At the HSE06@PBE level, a neutral Te vacancy (site 3 of 4) in ordered CdSe0.2Te0.8 (Cm) (30-site supercell) shows a calculated width of the largest electronic gap close to EF of 1.060 eV and a calculated energy gap between occupied and unoccupied states of 1.060 eV. When undoped CdSe0.2Te0.8 (alloy, F-43m) is measured, the band gap is 1.43 eV (photoluminescence).
At the revPBE+D3(BJ) level, MgZnCd4O6 (C2) (remark: doubtful: it includes the strain energy of another functional's geometry) shows an E_f of -1.26 eV per atom.
According to DFT-HSE06, a (100) film of GeTe (about 12 Å thick, with Pb for the outermost Ge) (remark: doubtful: the step to a band edge, which was taken from another method's bands, may not hold here) has a calculated VBM–CBM gap of 0.00 eV.
According to DFT (LDA), CoRu3Si8 (Pm-3m) has a bulk modulus B of 191 GPa.
At the DFT-r2SCAN level, a neutral Ni vacancy (4-fold site) in Ni2P (P31m) (27-atom supercell, P-rich conditions) (remark: doubtful: it includes the strain energy of another functional's geometry) shows a formation energy of 0.27 eV.
At the PBE+D3(BJ) level, a neutral Te vacancy in ordered InTe0.25Se0.5S0.25 (P3m1) (32-site supercell) shows an average outward movement of the atoms coordinating the defect site of -0.350 Å and a maximum host-atom displacement of 0.366 Å.
According to DFT-PBE, HfZrSi4 (Amm2) has a DOS within ~0.2 eV of EF of 0.235 states/eV per atom.
According to GFN1-xTB (tight binding), Ti8CN3 (C222) has a volume of 12.4 Å³/atom.
At the PBE+D3(BJ) level, Se at the S position (next to 3 Bi) in BiSb3S2Te4 (Cm) (site fraction 1/6) shows a substitution energy E_sub of 0.11 eV.
According to DFT-PBE, the (1 1 0) NbN surface (I4_1md) (d_slab = 5.1 Å) has a CBM depth below vacuum of 2.49 eV.
According to DFT-PBEsol, the (1 1 1) Cu3Au-type LiAu3 surface (d_slab = 9.2 Å) has a work function of 4.66 eV.
At the AM05 level, CsK3Ag4O4 (Imm2) shows an electron effective mass m* of 0.54 m_e.